Calculated properties

Formula	Symmetry	System	Functional	Remark	Result	experiment
PbSSeZn	Pmm2	-	PBEsol	-	atomic volume 24.9 Å^3/atom	-
BiHf2KO6	Pmm2	uniaxial strain ∥ [010]: +1.5%	SCAN	doubtful	effective mass of electrons 1.22 mₑ	-
V2TaTiC4	P2/c	-0.75% biaxial strain in the (100) plane	PBE	-	atomic volume 9.7 Å^3/atom	-
Al3GaNi4	P4/mmm	-	PBEsol	-	N(E) within ~0.2 eV of EF 0.416 states/eV per atom	-
Se6SnTaZr	P3m1	ε = +1% along [11-20], all other strain components zero	r2SCAN+D3(BJ)	-	N(E) within ~0.2 eV of EF 0.295 states/eV per atom; energy difference ΔE with respect to the unstrained lattice 0.887 meV/atom; longitudinal stress in uniaxial tension (+) or compression (−) 1.193 GPa	-
L10 PdZn	-	uniaxial strain ∥ [100]: -1%	PBEsol	-	N(E) within ~0.2 eV of EF 0.211 states/eV per atom; average vF 11.04 10⁵ m/s; energy difference ΔE with respect to the unstrained lattice 0.798 meV/atom; longitudinal stress in uniaxial tension (+) or compression (−) -1.637 GPa	-
cubic Laves phase Zn2Zr	-	uniaxial strain ∥ [001]: -1%	PBE	-	N(E) within ~0.2 eV of EF 1.224 states/eV per atom	-
hawleyite (cadmium sulfide)	-	-	GW (G₀W₀@PBE)	-	calculated band gap 1.78 eV	band gap 2.42 eV (sphalerite, 298 K)
AlB2GaN4	Amm2	uniaxial strain ∥ [001]: +2%	MACE-MPA-0 (machine-learned potential)	-	atomic volume 8.4 Å^3/atom	-
Cd2S5Zn3	R3m	-	PBEsol	-	a 3.906 Å; lattice parameter c 48.51 Å; density ρ 4.517 g/cm³; average nearest-neighbour interatomic distance 2.358 Å; shortest center-to-vertex distance in the S coordination polyhedron 2.309 Å; distance from S to its farthest first-shell neighbor 2.511 Å	-
TaTe4W	P-6m2	-	r2SCAN+rVV10	-	N(E) within ~0.2 eV of EF 0.494 states/eV per atom	-
Li2BC2	I4/mmm	-	PBEsol	-	lowest optical-branch frequency at the BZ center (negative for an imaginary mode) 228.7 cm^-1	-
HfMoN2	P-3m1	-	PBEsol	-	atomic volume 10.7 Å^3/atom	-
Mo2S2SeTe	P3m1	-	GW (G₀W₀@PBE)	-	calculated smallest direct gap 1.578 eV	-
BaO6SrZr2	P4/mmm	under biaxial strain of -2% in the (001) plane	PBEsol	-	a 4.079 Å; lattice parameter c 8.407 Å; density ρ 5.977 g/cm³; average nearest-neighbour interatomic distance 2.221 Å; shortest center-to-vertex distance in the Sr coordination polyhedron 2.884 Å; distance from Sr to its farthest first-shell neighbor 2.885 Å	-
Ga7InP8	P3m1	-	LDA	-	mh* (harmonic average over directions) 0.337 mₑ	-
Pb2SSe	R-3m	-	PBEsol	without LO-TO splitting	highest optical phonon frequency at Γ 189 cm^-1	-
Rh	Fm-3m	-	MS2	-	atomic volume 13.6 Å^3/atom	volume 13.75 Å³/atom (diffraction)
SnPd3	Pm-3m	on the lattice of CoPd3	TPSS	doubtful	N(E) within ~0.2 eV of EF 0.228 states/eV per atom	-
wurtzite gallium nitride	P63mc	-	vdW-DF2	-	lowest optical-branch frequency at the BZ center (negative for an imaginary mode) 135.0 cm^-1	-
Al2IrTa	I-4m2	uniaxial strain ∥ [110]: -1.2%	PBEsol	-	a 3.843 Å; lattice parameter c 8.139 Å; density ρ 11.80 g/cm³; average nearest-neighbour interatomic distance 2.700 Å; shortest center-to-vertex distance in the Al coordination polyhedron 2.700 Å; distance from Al to its farthest first-shell neighbor 2.799 Å	-
BaHfO6SrZr	F-43m	-	PBE	doubtful	mh* (harmonic average over directions) 1.271 mₑ	-
Mg2O6SiSn	R3	-	PBE	-	a 5.086 Å; lattice parameter c 13.78 Å; density ρ 4.702 g/cm³; average nearest-neighbour interatomic distance 1.898 Å; shortest center-to-vertex distance in the Mg coordination polyhedron 2.019 Å; distance from Mg to its farthest first-shell neighbor 2.251 Å	-
bismuth oxychloride	P4/nmm	at the lattice parameters of YOCl	PBE	-	calculated band gap 2.58 eV	unstrained BiOCl (P4/nmm): band gap 3.4 eV (optical gap)